{"compound": "RhPt₂Zn", "space_group": "#65", "system": "under biaxial strain of -1.5% in the (001) plane", "method": "r2SCAN+SOC", "near-Fermi-level density of states (DOS, window half-width ≈ 0.2 eV) [states/eV per atom]": 0.752, "average vF [10⁵ m/s]": 4.870, "average in-plane stress (tensile positive) [GPa]": -6.576}
{"compound": "WPt₃S₈", "space_group": "#164", "method": "r2SCAN+rVV10", "remark": "without LO-TO splitting", "highest optical phonon frequency at Γ [cm⁻¹]": 360}
{"compound": "AgGaGeSe₄", "space_group": "#82", "method": "ωB97X", "calculated bandgap [eV]": 6.51, "experiment": "AgGaGeSe4 (tetragonal): band gap = 2.27 eV"}
{"compound": "1T-zirconium disulphide", "method": "PET-OMat-S+D3(BJ) (machine-learned potential)", "mean phonon thermal conductivity κph at a temperature of 300 K [W m-1 K-1]": 10.89, "lattice thermal conductivity perpendicular to the c axis at 300 K [W m-1 K-1]": 14.54, "κL along the c axis at 300 K [W m-1 K-1]": 3.582, "mean κ_lat of the monoisotopic crystal at T = 300 K [W m-1 K-1]": 11.08, "experiment": "thermal conductivity = 2.22 W/(m K)"}
{"compound": "LaScAsTe", "space_group": "#160", "method": "GGA-PBEsol", "elastic Debye temperature θD [K]": 288.9}
{"compound": "In3AlP2As2", "space_group": "Amm2", "method": "optPBE-vdW", "mean atomic volume [A^3/atom]": 26.7}
{"compound": "Co₂PdPt₅", "space_group": "#139", "system": "ε_[001] = +2.4%, uniaxial", "method": "HISS", "calculated bandgap [eV]": 0.00}
{"compound": "Y₃PtZn₂", "space_group": "#164", "system": "keeping the Sc₃PtZn₂ lattice", "method": "r²SCAN", "ρλ figure of merit for c-axis transport [10⁻¹⁶ Ω m²]": 16.91}
{"compound": "Li2SrTe2", "space_group": "P-3m1", "method": "GGA-PBEsol", "ΔHf [eV/atom]": -1.30}
{"compound": "TiCu₃", "space_group": "#221", "system": "keeping the TiPd₃ lattice", "method": "PBEsol+SOC", "near-Fermi-level density of states (DOS, window half-width ≈ 0.2 eV) [states/eV per atom]": 1.455, "maximum spin magnetic moment on a single atom [μ_B]": 0.789, "maximum absolute site-resolved orbital moment m_orb [μ_B]": 0.009}
{"compound": "PNO2F6", "space_group": "C2/m", "method": "SevenNet-l3i5+D3(BJ) (machine-learned potential)", "remark": "doubtful: it relaxed to a cell whose proportions differ from the given one's by over 8%; without LO-TO splitting", "highest optical phonon frequency at Γ [cm⁻¹]": 2426}
{"compound": "In4N3Sb", "space_group": "Pm", "method": "r²SCAN", "lowest zone-center optical phonon frequency (negative if imaginary) [cm⁻¹]": 40.21}
{"compound": "Ti3GaN", "space_group": "Pm-3m", "method": "HISS", "mean atomic volume [A^3/atom]": 13.4}
{"compound": "vanadium tetraphosphide", "space_group": "#12", "method": "r²SCAN", "near-Fermi-level density of states (DOS, window half-width ≈ 0.2 eV) [states/eV per atom]": 0.383, "intraband plasma frequency ωp (isotropic average) [eV]": 3.788, "orientation-averaged ρλ product [10⁻¹⁶ Ω m²]": 17.24}
{"compound": "rock-salt gallium mononitride", "method": "PET-OMat-S (machine-learned potential)", "ΔHf [eV/atom]": -0.05, "experiment": "GaN (P63mc): formation enthalpy = -130 kJ/mol (a quantity whose measured values have been debated)"}
{"compound": "CuAgCdGeS₂Te₂", "space_group": "#1", "method": "HSE", "ΔHf [eV/atom]": -0.37}
{"compound": "BaSr2MgO", "space_group": "P4/mmm", "method": "r²SCAN", "mean atomic volume [A^3/atom]": 31.6}
{"compound": "dilithium peroxide", "space_group": "#187", "method": "Hartree-Fock", "calculated bandgap [eV]": 13.75, "experiment": "LiO (P63/mmc): optical gap = 3.0 eV (powder, 295 K, UV/Vis diffuse reflectance)"}
{"compound": "Be₂HgZnS₄", "space_group": "#156", "method": "HSE", "calculated bandgap [eV]": 2.09}
{"compound": "Ga₄As₂BiP", "space_group": "#82", "system": "under biaxial strain of +0.8% in the (110) plane", "method": "AM05", "E_strain [meV/atom]": 1.246, "average in-plane stress (tensile positive) [GPa]": 1.009}
{"compound": "CoO", "space_group": "Cmc21", "method": "HSE", "remark": "doubtful: it relaxed to a cell whose proportions differ from the given one's by over 8%", "calculated bandgap [eV]": 2.15}
{"compound": "Na2YBiTe4", "space_group": "P2/m", "system": "+1% biaxial strain in the (100) plane", "method": "GGA-PBEsol", "mean atomic volume [A^3/atom]": 31.8}
{"compound": "Hg₂SnSiAs₄", "space_group": "#82", "method": "PET-MAD-S 1.6 (machine-learned potential)", "G_Hill [GPa]": 28.04, "E_VRH [GPa]": 72.82, "C11 [GPa]": 85.89, "C12 [GPa]": 48.13, "C13 [GPa]": 48.48, "C33 [GPa]": 80.70}
{"compound": "bismuth oxyselenide", "space_group": "#139", "method": "GGA-PBEsol", "remark": "without LO-TO splitting", "highest optical phonon frequency at Γ [cm⁻¹]": 433}